optB88-vdW run on monoclinic Ti₄N₄SO (Cm) finished: calculated electronic band gap = 1.67 eV
PBE run on ZrPdGe2 (Pmc21) (remark: doubtful: it includes the strain energy of another functional's geometry) finished: formation energy from the elements = -0.40 eV per atom
PBEsol run on orthorhombic MnAl₆ finished: electronic density of states near the Fermi level (within about 0.4 eV) = 0.332 states/eV per atom
LDA run on Fe2CoPd3Ni2 (Pmmm) finished: net magnetization = 1.22 μB per atom
PBE+D4 run on Ag2HOI (Pnma) finished: CBM effective mass = 0.30 m0
WC run on rhombohedral V₃S₂ (R32), at the lattice parameters of Ni₃S₂ finished: electronic density of states near the Fermi level (within about 0.2 eV) = 1.039 states/eV per atom
MACE-MPA-0 (machine-learned potential) run on monoclinic Ta₇WC₆Si₂ (Cm), under uniaxial strain of -0.8% in the [001] direction finished: strain energy E_s = 0.601 meV per atom, longitudinal stress in uniaxial tension (+) or compression (−) = -1.884 GPa
SevenNet-l3i5 (machine-learned potential) run on tetragonal Cd₅S₄Te (I4/m) (remark: without LO-TO splitting) finished: highest-frequency Γ mode without LO–TO splitting = 251 1/cm
PET-OMat-S (machine-learned potential) run on ellisite (Tl3AsS3) (R3m) finished: volume = 29.3 A^3/atom [observed: volume 26.41 Å³/atom (diffraction)]
PBE run on monoclinic Sn₂Pt₂S₇Se (Cm), under uniaxial strain of -2% in the [010] direction finished: CBM effective mass = 0.45 m0
AM05 run on trigonal InAl₂As₃ (P3m1), -3% (0001) biaxial strain finished: calculated smallest direct gap = 0.740 eV
r²SCAN run on orthorhombic TiSi (Cmmm), +1.5% (001) biaxial strain (remark: without LO-TO splitting) finished: highest-frequency Γ mode without LO–TO splitting = 363 1/cm
HSE06@PBE run on Bi₂AsSb₃Se₄Te₅, ultrathin sheet, +2.4% uniaxial strain along the shortest lattice vector (remark: doubtful) finished: electron affinity (EA) = 4.35 eV
MS2 run on cubic Fe₃AlB (Pm3̄m), at the lattice parameters of Ti₃AlB finished: net magnetization = 1.40 μB per atom
PBEsol run on rhombohedral In₅AsSb₄ (R3m) finished: volume = 33.3 A^3/atom
PBE run on tetragonal SrCaZrTiO₆ (P4/n), under uniaxial strain of -1.2% in the [110] direction finished: strain energy E_s = 1.535 meV per atom, longitudinal stress in uniaxial tension (+) or compression (−) = -3.005 GPa
PET-OMat-S (machine-learned potential) run on orthorhombic Al₂AsSb (Pmn2₁) finished: compression modulus = 57 GPa
RPBE run on tetragonal HfZr₃O₈ (P4̄2m), -3% (110) biaxial strain (remark: doubtful) finished: hole conductivity effective mass (directional harmonic mean) = 1.378 m0
PBE run on monoclinic TiTaC₂ (P2/m) finished: lattice parameter a = 5.394 angstrom, b-axis lattice constant = 3.122 angstrom, c = 7.637 angstrom, crystallographic density D_x = 9.796 g/cm³, mean nearest-neighbor separation = 2.180 angstrom, β angle of the conventional unit cell = 90.03 deg
PBE+U run on Rb2NaFeF6 (Fm-3m) finished: net magnetization = 0.50 μB per atom
PET-MAD-S 1.6 (machine-learned potential) run on tetragonal Cd₇Si (P4/mmm), under uniaxial strain of +0.5% in the [001] direction finished: volume = 20.8 A^3/atom
PET-OMat-S (machine-learned potential) run on orthorhombic ZrSi₂O₆ (C222), under uniaxial strain of -2% in the [010] direction finished: volume = 17.3 A^3/atom
SevenNet-0 (machine-learned potential) run on orthorhombic SnO (Pmn2₁) (remark: doubtful: it includes the strain energy of another functional's geometry) finished: formation energy from the elements = -1.24 eV per atom [observed: SnO (P4/nmm): formation enthalpy -68.4 kcal/mol (single crystal, 298 K)]
PBE run on tetragonal TiCo₂Al (P4/mmm) (remark: without LO-TO splitting) finished: highest-frequency Γ mode without LO–TO splitting = 385 1/cm